AuI (P42/ncm): calculated and measured properties

### Volume
| source | value | notes |
|---|---|---|
| lab | 32.48 Å³/atom | diffraction |
| rVV10 | 33.16 Å³/atom | calculated |
| rev-vdW-DF2 | 32.22 Å³/atom | calculated |
| DFT (LDA) | 29.36 Å³/atom | calculated |
| revTPSS | 33.31 Å³/atom | calculated |
| PET-OMat (a learned potential that was trained on PBE), at its own relaxed structure and not DFT's | 39.29 Å³/atom | calculated |
| DFT-HSE06 | 41.22 Å³/atom | calculated |
| optB86b-vdW | 31.95 Å³/atom | calculated |
| PET-MAD (a learned potential that was trained on r²SCAN), at its own relaxed structure and not DFT's | 33.48 Å³/atom | calculated |
| PBE0 | 41.07 Å³/atom | calculated |
| r²SCAN0 | 36.01 Å³/atom | calculated |
| DFT-PBEsol | 31.34 Å³/atom | calculated |
| DFT-r2SCAN | 34.58 Å³/atom | calculated |
| DFT-PBE | 39.08 Å³/atom | calculated |
| MACE-MPA-0 (a learned potential that was trained on PBE), at its own relaxed structure and not DFT's | 39.52 Å³/atom | calculated |

### Bulk modulus
| source | value | notes |
|---|---|---|
| lab | 18.1 GPa | 295 K, synchrotron powder XRD in a diamond-anvil cell to 3.3 GPa |
| DFT (LDA) | 24.01 GPa | calculated |
| optB88-vdW | 17.53 GPa | calculated |
| rev-vdW-DF2 | 15.69 GPa | calculated |
| r²SCAN+rVV10 | 18 GPa | calculated |
| DFT-r2SCAN | 9 GPa | calculated |
| r²SCAN+D3(BJ) | 15.9 GPa | calculated |
| r²SCAN+D4 | 14 GPa | calculated |
| PET-MAD-S 1.6+D3(BJ) (machine-learned potential) | 19.13 GPa | calculated |

### Cohesive energy
| source | value | notes |
|---|---|---|
| lab | 501 kJ/mol, or 2.6 eV per atom | heats of formation |
| r²SCAN+rVV10 | 2.66 eV/atom | calculated |
| DFT-r2SCAN | 2.43 eV/atom | calculated |
| diffusion Monte Carlo, on the r²SCAN+rVV10 structure | 2.3 eV/atom | calculated |
| RPA, on the r²SCAN+rVV10 structure | 2.27 eV/atom | calculated |
| AFQMC, on the r²SCAN+rVV10 structure | 2.53 eV/atom | calculated |

### Lattice constant a
| source | value | notes |
|---|---|---|
| lab | 4.35 Å | tetragonal, powder |
| MS2 | 4.216 Å | calculated |
| revPBE+D3 | 4.232 Å | calculated |
| r²SCAN-L | 4.451 Å | calculated |
| r²SCAN+D3(BJ) | 4.301 Å | calculated |
| DFT-HSE06 | 4.832 Å | calculated |
| revTPSS | 4.212 Å | calculated |
| HSE06+D3 | 4.317 Å | calculated |
| DFT-r2SCAN | 4.381 Å | calculated |
| DFT-PBEsol | 4.205 Å | calculated |
| r²SCANh | 4.462 Å | calculated |
| DFT (LDA) | 4.096 Å | calculated |
| r²SCAN+D3 | 4.289 Å | calculated |
| PBE0 | 4.791 Å | calculated |
| DFT-PBE | 4.607 Å | calculated |

### Density
| source | value | notes |
|---|---|---|
| lab | 8.25 g/cm³ | tetragonal |
| r²SCAN+rVV10 | 8.43 g/cm³ | calculated |
| PBE+D3(BJ) | 8.563 g/cm³ | calculated |
| DFT-r2SCAN | 7.77 g/cm³ | calculated |
| r²SCAN+D3 | 8.32 g/cm³ | calculated |
| r²SCAN+D4 | 8.19 g/cm³ | calculated |
| r²SCANh | 7.65 g/cm³ | calculated |
| r²SCAN+D3(BJ) | 8.309 g/cm³ | calculated |

### Formation energy
| source | value | notes |
|---|---|---|
| lab | 0.2 kcal/mol, or 0.0043 eV/atom | formation enthalpy, 298 K |
| lab | 0 eV/atom | formation enthalpy, 298 K |
| lab | 0.84 kJ/mol, or 0.00435 eV/atom | formation enthalpy, 298 K |
| rev-vdW-DF2 | -0.003 eV/atom | calculated |
| SCAN | -0.067 eV/atom | calculated |
| HSE06+D3 | 0.019 eV/atom | calculated |
| MACE-MPA-0 (a learned potential that was trained on PBE), at its own relaxed structure and not DFT's | -0.079 eV/atom | calculated |
| vdW-DF-cx | 0.036 eV/atom | calculated |
| DFT-PBE | -0.076 eV/atom | calculated |
| DFT (LDA) | 0.042 eV/atom | calculated |
| DFT-r2SCAN | -0.088 eV/atom | calculated |
| DFT-HSE06 | -0.151 eV/atom | calculated |
| DFT-PBEsol | 0.011 eV/atom | calculated |
| BEEF-vdW, with its ensemble's spread | -0.118 eV/atom | calculated |
| PET-MAD (a learned potential that was trained on r²SCAN), at its own relaxed structure and not DFT's | -0.082 eV/atom | calculated |
| r²SCAN, corrected for spin-orbit coupling | -0.051 eV/atom | calculated |
| PBE0 | -0.16 eV/atom | calculated |